Calculated properties

According to r2SCAN, a (100) slab of NbMo2 (Fmmm) (6.3 Å thick film) has a density of states within about 0.2 eV of the Fermi level of 1.219 states/eV per atom.
According to r²SCAN+D3(BJ), indium monotelluride (P6_3/mmc) has a volume of 36.1 Å³/atom. Measurements on InTe (Fm-3m) find a volume of 29.22 Å³/atom (diffraction).